formula, space group, case, theory, result, experimental value
Mo₂O₂ICl₇, P1, -, HSE06, calculated smallest direct gap 1.250 eV, -
anatase-type tin(IV) oxide, -, -, HSE06@PBE, calculated smallest direct gap 3.697 eV, SnO2 (P42/mnm): band gap 3.5 eV (n-type electrode)
Sc₂In₃Ga₂N₇, I4mm, under 6 GPa pressure, HSE06, calculated smallest direct gap 1.644 eV, -
NaCdPS4, I-4, -, HSE06, calculated smallest direct gap 4.506 eV; hole mass (harmonic mean over directions) 1.622 m_e, -
Bi2Te3O10, C2/c, -, DSH, calculated smallest direct gap 5.091 eV, -
cubic WSnO₄, -, -, PBEsol, calculated smallest direct gap 3.593 eV, "optical gap 2.91 eV (β, powder, microcubes)"
Be6CdHgSe8, F-43m, -, TPSSh, calculated smallest direct gap 2.619 eV; median energy of the optical transitions 6.829 eV, -
cotunnite HfO2, Pnma, -1% uniaxial strain along [010], GW (G₀W₀@HSE06), calculated smallest direct gap 5.086 eV; median energy of the optical transitions 10.87 eV, "unstrained HfO2 (monoclinic, P21/c): smallest direct gap 5.61 eV (powder, 300 K, diffuse reflectance)"
H₅NCl₂, Imm2, -, DD-PBE0, calculated smallest direct gap 8.852 eV, -
LiBa₂CuP₂, P-6m2, -, HSE06, calculated smallest direct gap 1.289 eV, -
Cd₄SnSiO₈, P2/m, -, r2SCAN, calculated smallest direct gap 1.301 eV, -
Sr₂Pb₄O₄BrCl₃, P1, -3% (001) biaxial strain, GW (G₀W₀@r2SCAN), calculated smallest direct gap 3.345 eV, -
cubic trisilver phosphate, -, -, HSE06, calculated smallest direct gap 1.934 eV; median energy of the optical transitions 10.61 eV, -
CuHg₂AlSe₄, Cm, uniaxial [001] strain of +2%, M06-HF, calculated smallest direct gap 5.712 eV, -
Al2SSe2, Cc, +0.5% uniaxial strain along [001], HSE06, "calculated smallest direct gap 3.708 eV; hole mass (harmonic mean over directions) 1.538 m_e; energy relative to the unstrained cell 0.128 meV/atom; uniaxial stress, positive in tension 0.363 GPa", -
beta-TeO2, Pbca, at 4 GPa, DD-r2SCANH, calculated smallest direct gap 3.700 eV, TeO2 (Pbca) at ambient pressure: optical gap 3.7 eV (optical absorption)
antimony sesquioxide, P6₃mc, under 12 GPa pressure, r2SCAN, calculated smallest direct gap 0.997 eV, "Sb2O3 (Pccn) at ambient pressure: band gap 3.32 eV (powder, UV-Vis diffuse reflectance)"
C₄O₂Se₄, P2₁/c, -, TASK, calculated smallest direct gap 3.331 eV, -
Y₂ScGaN₄, Pmm2, at the lattice parameters of Y₂ScInN₄, HSEsol, calculated smallest direct gap 1.605 eV, -
C2H8FN4O4P, Cc, -, DSH, calculated smallest direct gap 9.426 eV, -
BaLuCuS₂Te, Cmcm, -, HSE06, calculated smallest direct gap 1.435 eV, -
carbon dioxide, P4₂/mnm, under 1 GPa pressure, HSE06+D3, calculated smallest direct gap 8.907 eV, -
LaZrNbO₆, P-31c, -, HSE06, calculated smallest direct gap 5.471 eV; shear modulus (Hill average) 58.60 GPa; Young's modulus (Hill average) 154.7 GPa; elastic constant C11 281.1 GPa; elastic constant C12 142.1 GPa; elastic constant C13 93.21 GPa, -
ordered AlSe₀.₅S₀.₅, P-6m2, -, r2SCAN+D3(BJ), calculated smallest direct gap 2.714 eV, -
Ti₃Br₂Cl₄, P3m1, -, GW (G₀W₀@HSE06), calculated smallest direct gap 1.289 eV, -
PbHg₃STe₃, Pmm2, -, HSE06, calculated smallest direct gap 1.406 eV, -
Y₃NbO₇, Cmcm, +1.6% (001) biaxial strain, GW (G₀W₀@r2SCAN), calculated smallest direct gap 4.951 eV, -
C6H10N2O4, Ibam, at 2 GPa, LDA, calculated smallest direct gap 1.498 eV, -
ordered AlP₀.₄As₀.₆, Imm2, -, r2SCAN, calculated smallest direct gap 1.672 eV, -
C₄H₈N₁₀O₈, P-1, -1.5% (001) biaxial strain, DD-r2SCANH, calculated smallest direct gap 5.396 eV, -
Pb3SnHf2O9, P4/mmm, at 1.5 GPa, HSE06@PBE, calculated smallest direct gap 3.611 eV, -
C₃H₅N₉, P-1, -, HSEsol, calculated smallest direct gap 4.732 eV; hole mass (harmonic mean over directions) 5.098 m_e, -